First-principles data

When the (100) surface of BiSbTe3 [P21/m] (ending in Te over SbTe, from the bulk band edges) is calculated with r²SCAN+rVV10, the IP is 5.11 eV.
When the Ba2Ti3O8 (31-1) surface [C2/m] (outermost layer O, subsurface O and Ti, from the bulk band edges) is calculated with r²SCAN, the IP is 5.89 eV.
When the BaFeN2 (010) surface [Cmce] (outermost layer Ba, subsurface 2 N, from the bulk band edges) is calculated with HSE (remark: The ionisation energy lies outside the usual range, so it may be wrong), the IP is 1.71 eV.
We ran r²SCAN+U on the (110) surface plane of Ni3Mo2O8(TeO3) [C2/m] (outermost layer O, subsurface Ni, O (out of MoO2), MoO (out of MoO2), O and O, from the bulk band edges) and found that its IP is 6.70 eV.
When the Ca3MgTe4 (241) surface [Cmmm] (outermost layer CaMgTe2 (out of Ca3MgTe4), subsurface Ca3MgTe4, from the bulk band edges) is calculated with r²SCAN+rVV10, the IP is 5.00 eV.
We ran r²SCAN on the WO3 (100) surface [P2_12_12_1] (outermost layer W, subsurface O, from the bulk band edges) and found that its IP is 8.66 eV.
When the InWO4 (010) surface [Cmmm] (outermost layer O, subsurface InWO2, from the bulk band edges) is calculated with HSE, the IP is 5.92 eV.
When the Ba2NdBiO6 (11-1) surface [C2/m] (outermost layer Ba2O, subsurface O, from the bulk band edges) is calculated with HSE (remark: 4f levels left out), the IP is 5.02 eV.
When the SrTiO3 (10-11) surface [R-3c] (outermost layer a half layer of SrO, subsurface O, from the bulk band edges) is calculated with r²SCAN, the IP is 6.21 eV. Experimentally, SrTiO3 (cubic perovskite, Pm-3m) has an ionisation energy of 7.5 eV ((001) face, photoelectron spectroscopy).
When the (101) surface of RbPrTe4 [P4/nbm] (ending in Te over Te and RbPr, from the bulk band edges) is calculated with r²SCAN+rVV10 (remark: 4f levels left out), the IP is 3.87 eV.
When the ScIn(BO3)2 (01-12) surface [R-3] (outermost layer a half layer of O, subsurface a half layer of B2O2, a half layer of O and ScIn, from the bulk band edges) is calculated with r²SCAN, the IP is 8.19 eV.
When the (001) surface of Ag2Al2TeS3 [C2] (ending in S over Al, from the bulk band edges) is calculated with HSE, the IP is 6.66 eV.